{"compound": "TiPtGe2", "space_group": "Pmn21, no. 31", "system": "(100) face, 7.4 Å film", "method": "PBE", "DOS near EF (about ±0.2 eV) [states/eV per atom]": 0.703}
{"compound": "CoFe", "space_group": "P21/m, no. 11", "system": "neutral cobalt-on-iron antisite defect (Co_{Fe}), 32-atom cell, Fe-rich", "method": "MACE-MPA-0 (machine-learned potential)", "formation enthalpy [eV]": 0.1}
{"compound": "Al2InGa3P6", "space_group": "Cm, no. 8", "method": "PBEsol", "computed band gap Eg [eV]": 1.4}
{"compound": "Mg2Cd3ZnO6", "space_group": "C2/m, no. 12", "method": "AM05", "remark": "doubtful: it includes the strain energy of another functional's geometry", "excess enthalpy over a mechanical mixture of C2/m Mg5ZnO6 and C2/m Cd5ZnO6 [meV atom⁻¹]": 28.11}
{"compound": "NbWS4", "space_group": "Pmma, no. 51", "system": "sheet, 1 layer", "method": "r2SCAN+D3(BJ)", "computed band gap Eg [eV]": 0.0}
{"compound": "CoNiSi2", "space_group": "P21, no. 4", "system": "(100) face, 13.4 Å film", "method": "MACE-MPA-0 (machine-learned potential)", "surface energy [J/m²]": 2.0}
{"compound": "HfTi2N2O", "space_group": "I4mm, no. 107", "system": "(110) face, 8.6 Å film", "method": "LDA", "surface energy [J/m²]": 1.5}
{"compound": "bismuth selenoiodide", "space_group": "Pnma, no. 62", "system": "(010) face, 4.2 Å film", "method": "PBE+D3(BJ)", "E_vac − E_VBM [eV]": 6.0, "experiment": "BiSeI (Pnma): ionisation energy = 6.3 eV (approximate; BiOI contamination observed on sample surface)"}
{"compound": "GaAlInP3", "space_group": "P3m1", "system": "(11-20) surface, 9.9 Å film", "method": "r2SCAN+D3(BJ)-ATM", "electron affinity (EA) [eV]": 4.2}
{"compound": "Cu2O", "space_group": "Pn-3m", "system": "(111) surface, 7.3 Å film", "method": "PBEsol", "E_vac − E_VBM [eV]": 4.9, "experiment": "ionisation energy = 5.62 eV (cuprite, simple cubic, (111) face, 300 K, photoemission with 6 eV laser light)"}
{"compound": "Y2Si3N4O3", "space_group": "P-421m, no. 113", "system": "(100) face, 7.6 Å film", "method": "WC", "surface energy [J/m²]": 2.7}
{"compound": "HgGeCl6", "system": "sheet", "method": "PBE+D3", "computed band gap Eg [eV]": 2.5}
{"compound": "SnGe", "space_group": "P63mc, no. 186", "system": "(10-10) face, 3.7 Å film, hydrogen-capped", "method": "LDA", "computed lowest direct bandgap [eV]": 1.250}
{"compound": "wurtzite InN", "space_group": "P63mc", "system": "(11-20) surface, 7.1 Å film", "method": "PBE+D3(BJ)", "E_vac − E_VBM [eV]": 5.3}
{"compound": "HfZrSe2Te2", "space_group": "P3m1, no. 156", "system": "bismuth substituting for tellurium (Bi_{Te}) (next to 3 Zr), 12.5% Bi", "method": "r2SCAN+D3(BJ)-ATM", "DOS near EF (about ±0.4 eV) [states/eV per atom]": 0.219}
{"compound": "SnPtS2Se2", "space_group": "C2/m, no. 12", "system": "sheet, 2 layers", "method": "PBE+D3(BJ)", "computed band gap Eg [eV]": 0.8}